Calculated properties

1. VNi2Pd [I4/mmm]: r²SCAN Curie–Weiss temperature -4.0 K
2. AuRhZr [I4mm, #107]: r²SCAN Vzz(Au) -23.8 ×10²¹ V/m², electric field gradient asymmetry η at the gold nucleus 0.00, Au quadrupolar coupling magnitude 315 MHz, highest zero-field quadrupole resonance frequency of the Au nuclei 157 MHz
3. Pd4Cu4Au [I4/mmm], 197Au Mössbauer spectrum: r²SCAN ΔEQ(Au) -0.55 mm/s, Vzz(Au) -5.15 ×10²¹ V/m², electric field gradient asymmetry η at the gold nucleus 0.00
4. PtCo5 [Cmmm, #65]: r²SCAN Vzz(Pt) -1.14 ×10²¹ V/m², electric field gradient asymmetry η at the platinum nucleus 0.64
5. Ti2PtGa [P4/mmm]: r²SCAN Vzz(Pt) -25.1 ×10²¹ V/m², electric field gradient asymmetry η at the platinum nucleus 0.00
6. BaCu2GeS4 [P3121], on the r2SCAN structure: G0W0@r²SCAN, plus r²SCAN's shift by spin-orbit coupling computed energy gap 2.39 eV; vs experiment: band gap 2.47 eV (powder)
7. argutite (GeO2), Mn-on-Ge substitution (MnGe), in the growth regime where the defect forms most readily: r²SCAN with HSE06 band edges E_f(q = +1, EF = E_VBM) 1.02 eV, E_f(q = 0, EF = E_VBM) 0.07 eV
8. MgHgSe2O8 [C2/m, #12]: r²SCAN Vzz(Hg) -32.9 ×10²¹ V/m², electric field gradient asymmetry η at the mercury nucleus 0.41
9. Ga3IrRh2Hf3 [P-62m, #189], recoil-free γ-ray resonance absorption by iridium-193: r²SCAN ΔEQ(Ir) 6.86 mm/s, Vzz(Ir) 44.5 ×10²¹ V/m², electric field gradient asymmetry η at the iridium nucleus 0.00
10. monoclinic HfO2 [P21/c], Al on Hf's site, in the growth that favours it most: r²SCAN with HSE06 band edges formation energy with the Fermi level at midgap 0.92 eV
11. Co2VScSb2 [Pmn21, #31]: r²SCAN m_pol (holes) 1.5 m_0
12. PtIrFeNb [I-4m2, #119]: r²SCAN + spin-orbit coupling magneto-crystalline anisotropy energy density K_MCA 0.021 MJ/m³, magneto-crystalline anisotropy energy E_MCA 0.0076 meV per magnetic atom
13. Ce2CN4 [P-3m1, #164], temperature: 300 K: r²SCAN κ_lat 10 W m-1 K-1, isotopically pure lattice thermal conductivity 10 W m-1 K-1, lattice thermal conductivity at a grain size of 100 nm 6.8 W m-1 K-1, lattice thermal diffusivity αL 4.9 mm²/s, heat-capacity-weighted anharmonic phonon linewidth as a percentage of frequency 1.8
14. Zn2Si2As3P [C2, #5]: r²SCAN √⟨u²⟩ per Cartesian component for Zn at 298 K 0.098 Å, √⟨u²⟩ per Cartesian component for Si at 298 K 0.080 Å, √⟨u²⟩ per Cartesian component for As at 298 K 0.081 Å, √⟨u²⟩ per Cartesian component for P at 298 K 0.081 Å
15. gamma′-Co3Ti, Ti(2p) photoemission peak, reference: titanium, in space group 194: r²SCAN core-level shift 0.29 eV, relaxation contribution to the binding energy shift 0.40 eV
16. CsAgIrF6 [C2], 193Ir Mössbauer spectrum: r²SCAN ΔEQ(Ir) -6.60 mm/s, Vzz(Ir) -42.8 ×10²¹ V/m², electric field gradient asymmetry η at the iridium nucleus 0.03
17. SrIrSn5 [P4/mmm]: r²SCAN Ir quadrupolar coupling magnitude 127 MHz, highest zero-field quadrupole resonance frequency of the Ir nuclei 63.3 MHz
18. P212121 Rb2S5(001) on Fm-3m PbSe(100): r²SCAN+rVV10 with HSE06 band edges (remark: this method missed its lab check) conduction band offset ΔEc (positive if lower in the substrate) 1.33 eV
19. AuZrF6 [P-1]: r²SCAN+rVV10 Vzz(Au) -26.2 ×10²¹ V/m², electric field gradient asymmetry η at the gold nucleus 0.07, Au quadrupolar coupling magnitude 346 MHz, highest zero-field quadrupole resonance frequency of the Au nuclei 173 MHz
20. NbCu2AgSe4 [P-42m, #111]: GW (G0W0@r²SCAN) computed smallest valence-to-conduction band separation at the same k-point 2.75 eV, computed electronic band gap Eg with SOC included 2.21 eV, computed smallest same-k valence-to-conduction gap with SOC 2.73 eV
21. β-Rb2C2O4, holes: HSE06 + spin-orbit coupling (remark: The holes are so heavy that they may hop rather than move in bands, which the calculation assumes) max. power factor/τ (T = 300 K) 12 ×10¹⁰ W/(m K² s), max. power factor/τ (T = 600 K) 13 ×10¹⁰ W/(m K² s), max. power factor/τ (T = 900 K) 11 ×10¹⁰ W/(m K² s)
22. Ga5Ir6Ni [Immm, #71]: r²SCAN + spin-orbit coupling magneto-crystalline anisotropy energy density K_MCA 0.94 MJ/m³, magneto-crystalline anisotropy energy E_MCA 0.95 meV per magnetic atom
23. CeGa6 [P4/nbm]: r²SCAN avg. Bader charge (Ce) 1.35 e, avg. Bader charge (Ga) -0.22 e
24. AuMnSe2 [R-3m, #166]: r²SCAN Vzz(Au) -40.9 ×10²¹ V/m², electric field gradient asymmetry η at the gold nucleus 0.00